DFT results

V2S5 [P2_1/m, #11], biaxially strained by +0.5% in the (001) plane
functional: TPSSh
calculated band gap: 0.33 eV

Ga2B2As3Sb [R3m, #160]
functional: GGA-PBEsol
shear modulus (Hill average): 58.51 GPa
Young's modulus (Hill average): 143.4 GPa
elastic constant C11: 166.6 GPa
elastic constant C12: 45.78 GPa
elastic constant C13: 38.65 GPa
elastic constant C33: 206.2 GPa

Ca2ScC3 [Immm]
functional: HSE12
volume: 17.0 Å³/atom

SrCu2Te2 [I4/mmm, #139], ε = +2.4% along [100], all other strain components zero
functional: HSE12s+SOC
calculated smallest direct gap: 1.284 eV
energy relative to the unstrained cell: 4.085 meV/atom
uniaxial stress, positive in tension: 2.147 GPa

BeCu2Br4 [I-42m, #121]
functional: GGA-PBEsol
lowest optical phonon at the zone centre (negative if imaginary): 52.10 cm⁻¹
mean electronic relative permittivity: 4.508
long-wavelength refractive index (mean over directions): 2.123
birefringence (extraordinary less ordinary index): -0.017

RhGa2In [I-4m2, #119]
functional: vdW-DF2
density of states within about 0.2 eV of the Fermi level: 0.571 states/eV per atom
mean Fermi velocity: 5.082 10⁵ m/s

Ti2CuAl3 [Pm, #6]
functional: PET-OMat-S (machine-learned potential)
volume: 15.6 Å³/atom

TiMoN [P4/nmm, #129]
functional: HSE06
elastic constant C33: 517.0 GPa
elastic constant C44: 125.1 GPa
Poisson's ratio (Hill average): 0.268
longitudinal speed of sound in a polycrystal: 7.955 km/s
transverse speed of sound in a polycrystal: 4.476 km/s
elastic Debye temperature: 655.4 K

beta-Ge3N4 [P6_3/m, #176], 10 GPa
functional: r²SCAN
remark: without LO-TO splitting
top optical phonon: 970 cm-1
experiment: Ge3N4 (Fd-3m) at ambient pressure: highest zone-centre phonon = 856 cm⁻¹ (powder, Raman spectroscopy)

BeHgS2 [Cm, #8]
functional: r²SCAN
hole mass (harmonic mean over directions): 0.439 m_e

La2YFeRu2Si6 [C2, #5]
functional: r²SCAN
density of states within about 0.4 eV of the Fermi level: 0.603 states/eV per atom
highest zone-centre vibration of the computed cell: 394.5 cm⁻¹
energy of mixing from La2YFe3Si6 and La2YRu3Si6 in the C2/m structure: -3.377 meV/atom

Cu3Au-type VPt3, ε = +3% along [001], all other strain components zero
functional: r²SCAN
remark: without LO-TO splitting
top optical phonon: 174 cm-1

Y2MnNi3Ge4 [C222, #21]
functional: PBEsol+DMFT
largest lasting moment of a d shell in the paramagnet: 1.088 μB
largest instantaneous moment of a d shell: 2.240 μB
mass enhancement of the quasiparticles: 1.503

FePt2Pd [P4/mmm, #123]
functional: GGA-PBEsol
remark: not the ground state
lowest optical phonon at the zone centre (negative if imaginary): 80.12 cm⁻¹

BaPdGe3 [I4mm, #107]
functional: HSE06
remark: without LO-TO splitting
top optical phonon: 192 cm-1

CsSiO6I [P312, #149]
functional: SevenNet-0 (machine-learned potential)
shear modulus (Hill average): 26.04 GPa
Young's modulus (Hill average): 67.21 GPa
elastic constant C11: 179.6 GPa
elastic constant C12: 74.15 GPa
elastic constant C13: 14.88 GPa
elastic constant C33: 45.43 GPa

MgCuZn2 [P4/mmm, #123]
functional: AM05
density of states within about 0.2 eV of the Fermi level: 0.226 states/eV per atom
mean Fermi velocity: 11.73 10⁵ m/s

Pt4NiPd3Si4 [I-42m]
functional: WC
remark: doubtful: it includes the strain energy of another functional's geometry
energy of formation: -0.64 eV/atom

Mg5ZnO6 [P-6m2]
functional: LDA
volume: 10.9 Å³/atom

AgCu2AsTe4 [I-42m, #121]
functional: r²SCAN
density of states within about 0.2 eV of the Fermi level: 0.209 states/eV per atom

Ga2Si [C2/m]
functional: GGA-PBEsol
volume: 16.8 Å³/atom

calcite-type MgCO3, uniaxial strain ∥ [1-100]: -3%
functional: HSE06+BSE
binding energy of the lowest direct exciton: 3.349 eV
energy of the lowest bright exciton: 5.674 eV
refractive index at 589 nm with excitons: 1.712
experiment: unstrained MgCO3 (magnesite, R-3c): refractive index = 1.65 (at 589 nm, mean of the principal indices)

NaAsS2 [Cc]
functional: GGA-PBEsol
bulk modulus: 19 GPa

Ta2CoRh3 [P-1, #2]
functional: SevenNet-0 (machine-learned potential)
volume: 14.9 Å³/atom

Nb4InGaC2 [P-6m2, #187]
functional: GGA-PBEsol
elastic constant C33: 292.2 GPa
elastic constant C44: 125.3 GPa
Poisson's ratio (Hill average): 0.249
longitudinal speed of sound in a polycrystal: 6.379 km/s
transverse speed of sound in a polycrystal: 3.687 km/s
elastic Debye temperature: 496.0 K

YLuV2Se8 [I-4, #82]
functional: HSE06
remark: doubtful: the cell and its end members may not have kept one structure
energy of mixing from YVSe4 and LuVSe4 in the I41/a structure: 0.307 meV/atom

ordered CaS0.75Se0.25 [P4/mmm, #123]
functional: r²SCAN
volume: 24.0 Å³/atom

MnCo2Sn [Fm-3m, #225], +3% (001) biaxial strain, out-of-plane dimension fixed
functional: r²SCAN
lowest optical phonon at the zone centre (negative if imaginary): 181.0 cm⁻¹

AlB2P2As [I-4m2, #119]
functional: PET-OMat-S (machine-learned potential)
bulk modulus: 117 GPa

RbCdCl3 [P63/mmc], +1.5% biaxial strain in the (10-10) plane
functional: HSE06
lowest optical phonon at the zone centre (negative if imaginary): -28.99 cm⁻¹

VSeBr [P2_1/m, #11], 2 GPa
functional: HSE06+D3
largest spin moment on one atom: 2.094 μB

CoBr3 [C2/m, #12]
functional: r2SCAN+rVV10
density: 5.139 g/cm³
mean distance to the nearest neighbour: 2.389 Å
lattice constant a: 6.098 Å
lattice constant b: 10.56 Å
lattice constant c: 6.290 Å
β of the conventional cell: 107.6 °